Formula; Symmetry; System; Theory; Remark; Result; expt.
NaCl-type YSb; -; -; r²SCAN; -; "unit-cell parameter a 6.212 Å; crystallographic density Dx 5.837 g/cm³; average distance from each atom to its closest neighbor 3.106 Å; minimum interatomic distance 3.106 Å"; a = 6.165 Å (single crystal, 293 K, single-crystal X-ray diffraction), density = 5.97 g/cm³ (298 K)
Mg4Hf4SbAs3; Amm2; -; r²SCAN; -; bulk modulus B 83 GPa; -
Ge3AsP2; C2/m; sheet, 1 layer; MACE-MPA-0+D3(BJ) (machine-learned potential); -; cleavage energy Ecl 0.53 J/m²; -
InGa2AlO6; C2/c; (110) surface, 13.0 Å film; HSE06; -; computed lowest direct bandgap 3.740 eV; -
HfCrN (hafnium chromium nitride); P4/nmm; iron-on-chromium substitution (FeCr), 1 of 8 replaced; GGA-PBEsol; -; substitution energy E_sub 0.23 eV; -
IrRhNi2Al4 intermetallic; P4/mmm; (110) surface plane, thickness t = 4.1 Å; GGA-PBEsol; doubtful; DOS near EF (about ±0.2 eV) 0.495 states/eV per atom; -
AgAl3 intermetallic; P4/nmm; (101) surface plane, thickness t = 11.3 Å; HLE17; -; computed energy gap 0.00 eV; -
MnPt2Se6 (manganese platinum selenide); -; neutral vacancy on the platinum sublattice (VPt) in a sheet, relative to the pure elements, supercell of 27 atoms; HSE06; doubtful: it includes the strain energy of another functional's geometry; defect formation enthalpy ΔHf 3.65 eV; -
Nb4VC5 (niobium vanadium carbide); C2/m; -; r²SCAN; -; "unit-cell parameter a 10.38 Å; lattice parameter b 3.131 Å; lattice constant c 7.670 Å"; -
CsAgZrF6; P312; neutral H interstitial, 27-atom cell; r2SCANh; -; "computed largest eigenvalue gap in the neighborhood of the Fermi level 3.391 eV; computed gap between the highest occupied and lowest unoccupied levels 1.657 eV; cell spin magnetic moment 1 μ_B; largest on-site spin moment 0.262 μ_B"; -
Sc4Ga3Ge (scandium gallium germanide); Pmm2; neutral vacancy on the scandium sublattice (VSc) (next to 5 Ga and 2 Ge), 32 atoms per supercell; GGA-PBEsol; -; DOS near EF (about ±0.4 eV) 0.744 states/eV per atom; -
HfFe4Ge6 (hafnium iron germanide); I-42m; (001) surface plane, thickness t = 4.3 Å; r²SCAN; doubtful; vacuum work function 4.43 eV; -